Calculated properties

Q: What does r2SCAN give for MoW5N6 (space group Imm2) (biaxially strained by +4.5% in the (001) plane)?
A: The longest distance from Mo to its first shell of neighbours is 2.524 Å and the strain normal to the (001) plane is -2.349 %.

Task: estimate the PBE+D3(BJ) result for beta-trisilicon tetranitride (biaxially strained by -2.4% in the (10-10) plane).
Answer: volume 10.1 Å³/atom
In experiments on unstrained Si3N4 (P63/m), the volume is 10.42 Å³/atom (diffraction).

Task: estimate the AM05 result for ZrAl2SrO6 (space group P4/mmm).
Answer: calculated band gap 1.73 eV

Task: estimate the PBEsol result for Ga2GeSiO7 (space group Cm).
Answer: mean distance from the Ga site to its 6 nearest neighbours 2.078 Å